Simulation summary

We ran r2SCAN's bands fitted to HSE06's (with spin-orbit coupling) on CdTe2 (Pa-3) (temperature: 600, bands: hse06, carriers: holes, doping: 19) and found that its band gap of the bands used, in HSE06 with spin-orbit coupling is 0.98 eV. We ran perturbation theory (r2SCAN) on CuZn2Au3Si2Te8 (P-4) (temperature: 600, bands: hse06, carriers: holes, doping: 19) and found that its electronic permittivity, as AMSET was given it is 13.6. We ran linear response in r2SCAN on In3S4 (Fd-3m) (spin-orbit: if heavy) and found that its electron-phonon coupling λ is 1.47. We ran r²SCAN on Li4Al3NbO8 (P63/mmc) and found that its formation energy is -2.86 eV/atom. We ran r2SCAN+rVV10 on matlockite-type bismuth oxychloride and found that its volume is 18.6 Å³/atom. In experiments on it, the volume is 18.52 Å³/atom (diffraction). We ran a learned potential, on a structure that the potential relaxed and DFT didn't on Ba4Pt2Si (I-42d) and found that its volume by a learned potential, on a structure that it relaxed and DFT didn't is 32.42 Å³ per atom, its formation energy by a learned potential, on a structure that it relaxed and DFT didn't is -0.521 eV per atom and its energy above rivals by a learned potential, on a structure that it relaxed and DFT didn't is 147 meV per atom. We ran r²SCAN on Mn2FeC (P21/c) and found that its volume is 10.3 Å³/atom. We ran r²SCAN on a WB6O12(10-11) slab (R-3) and found that its surface energy is 0.48 J/m2. We ran r²SCAN on Ag3Mg2O3 (R-3m) and found that its width of the hyperbolic range of photon energy is 0.00 eV, its chroma C* is 15, its lightness L* is 74, its redness a* is -7, its yellowness b* is 14 and its least plasma energy over polarisations is 1.75 eV. We ran HSE on BS (boron monosulfide) (C2/m) and found that its theoretical least direct gap is 3.42 eV. When Ra2BaNb2O8 (C2/c) is calculated with r²SCAN, the volume is 18.2 Å³/atom. When K2NiTe2 (Immm) is calculated with r2SCAN+rVV10 with independent particles and HSE06's gap, where absorption reaches 1 per μm (remark: by direct transitions alone, 1.44 eV above the indirect gap), the photon energy at which absorption reaches 1 per μm is 2.72 eV.